{"compound": "thiospinel Co₂FeS₄", "method": "r²SCAN", "Neel temperature [K]": 178, "mean field temperature [K]": 254, "Curie Weiss temperature [K]": -290, "magnon bandwidth [meV]": 38, "fastest magnon speed [km/s]": 24, "slowest magnon speed [km/s]": 8.6}
{"compound": "YMn₂Si", "space_group": "R3m", "method": "r²SCAN", "Neel temperature [K]": 970, "mean field temperature [K]": 1960, "fastest magnon speed [km/s]": 99}
{"compound": "CaNi₂Ga₂", "space_group": "I4/mmm", "method": "r²SCAN", "Neel temperature [K]": 65, "mean field temperature [K]": 79, "Curie Weiss temperature [K]": 74}
{"compound": "norrishite (KLiMn₂Si₄O₁₂)", "method": "r2SCAN+U", "Neel temperature [K]": 7.1}
{"compound": "Ta3Co", "space_group": "Pm-3n", "method": "r²SCAN", "Neel temperature [K]": 50, "mean field temperature [K]": 73, "Curie Weiss temperature [K]": -31, "magnon bandwidth [meV]": 92}
{"compound": "ZrTi₂Pd₃", "space_group": "P4/mmm", "method": "r²SCAN", "Neel temperature [K]": 112, "mean field temperature [K]": 294}
{"compound": "Zr₃VRu₄", "space_group": "P4/mmm", "method": "r²SCAN", "Neel temperature [K]": 112, "Curie Weiss temperature [K]": -65}
{"compound": "Zr₆VTe₂", "space_group": "P6̄2m", "method": "r²SCAN", "remark": "With all its spins parallel, the crystal lies 47 meV per spin above this order in r2SCAN, which is far less than in the model. So its spins don't follow the model, and none of these values can be relied on", "Neel temperature [K]": 289, "mean field temperature [K]": 394, "Curie Weiss temperature [K]": -365, "magnon bandwidth [meV]": 127}
{"compound": "Sc₅Zn₃", "space_group": "P4/mmm", "method": "r²SCAN", "Neel temperature [K]": 153, "Curie Weiss temperature [K]": 294}
{"compound": "Ca₂RuIrO₆", "space_group": "C2/m", "method": "r²SCAN", "Neel temperature [K]": 65}
{"compound": "LaYGaSn", "space_group": "Amm2", "method": "r²SCAN", "Neel temperature [K]": 83}
{"compound": "CrIr₂Zn₂", "space_group": "I4/mmm", "method": "r²SCAN", "remark": "With all its spins parallel, the crystal lies 64 meV per spin above this order in r2SCAN, which is far more than in the model. So its spins don't follow the model, and none of these values can be relied on", "Neel temperature [K]": 183, "mean field temperature [K]": 315, "Curie Weiss temperature [K]": 142, "magnon bandwidth [meV]": 123, "fastest magnon speed [km/s]": 15}
{"compound": "MgNiO2", "space_group": "P4/mmm", "method": "r²SCAN", "Neel temperature [K]": 444, "mean field temperature [K]": 607, "Curie Weiss temperature [K]": -588, "magnon bandwidth [meV]": 180, "fastest magnon speed [km/s]": 64}
{"compound": "CoO", "space_group": "R-3m", "method": "r²SCAN", "Neel temperature [K]": 367, "mean field temperature [K]": 447, "Curie Weiss temperature [K]": -142, "magnon bandwidth [meV]": 94, "fastest magnon speed [km/s]": 25, "experiment": "CoO (Fm-3m): Néel temperature = 290 K (approximate), Curie-Weiss temperature = -330 K (fcc magnetic ion lattice)"}
{"compound": "Hf₂Co₂Al", "space_group": "Immm", "method": "r²SCAN", "remark": "The state that began with all its spins parallel has lost its moments, and lies 2.8 meV per spin above this order in r2SCAN, which is far less than parallel spins do in the model. So its spins don't follow the model, and none of these values can be relied on", "Neel temperature [K]": 65, "mean field temperature [K]": 83, "Curie Weiss temperature [K]": -73, "magnon bandwidth [meV]": 220, "fastest magnon speed [km/s]": 120}
{"compound": "MnPtS₄", "space_group": "C2/m", "method": "r²SCAN", "Neel temperature [K]": 108, "mean field temperature [K]": 181, "Curie Weiss temperature [K]": -10, "magnon bandwidth [meV]": 53, "slowest magnon speed [km/s]": 3.1}
{"compound": "Mn₂SnS₄", "space_group": "Cmmm", "method": "r²SCAN", "Neel temperature [K]": 173, "mean field temperature [K]": 239, "Curie Weiss temperature [K]": -336, "magnon bandwidth [meV]": 29, "fastest magnon speed [km/s]": 13, "experiment": "Néel temperature = 152 K (by magnetic measurements)"}
{"compound": "CaFeRuAs₂", "space_group": "I4̄m2", "method": "r²SCAN", "Neel temperature [K]": 544, "slowest magnon speed [km/s]": 36}
{"compound": "BaCu2V2O8", "space_group": "P-1", "method": "r²SCAN", "Neel temperature [K]": 40, "slowest magnon speed [km/s]": 1.0}
{"compound": "RaMn₂As₂", "space_group": "I4/mmm", "method": "r²SCAN", "Neel temperature [K]": 436, "magnon bandwidth [meV]": 119}
{"compound": "Rb₂WBr₆", "space_group": "C2/m", "method": "r2SCAN+U+rVV10", "Neel temperature [K]": 5.9, "mean field temperature [K]": 9.0, "magnon bandwidth [meV]": 3.4, "fastest magnon speed [km/s]": 2.4, "slowest magnon speed [km/s]": 0.46}
{"compound": "Ti₂CrPt₂CuAl₂", "space_group": "P4̄m2", "method": "r²SCAN", "remark": "The state that began with all its spins parallel has moments of quite other sizes, and lies 204 meV per spin above this order in r2SCAN, which is far more than in the model. So its spins don't follow the model, and none of these values can be relied on", "Neel temperature [K]": 47, "mean field temperature [K]": 54, "Curie Weiss temperature [K]": -8.1, "magnon bandwidth [meV]": 82}
{"compound": "Sc₂Mg₃Zn₂", "space_group": "Cmmm", "method": "r²SCAN", "Neel temperature [K]": 121, "mean field temperature [K]": 178, "Curie Weiss temperature [K]": 167, "magnon bandwidth [meV]": 284}
{"compound": "NiCu", "space_group": "P6̄m2", "method": "r²SCAN", "Neel temperature [K]": 176, "Curie Weiss temperature [K]": 190, "fastest magnon speed [km/s]": 38}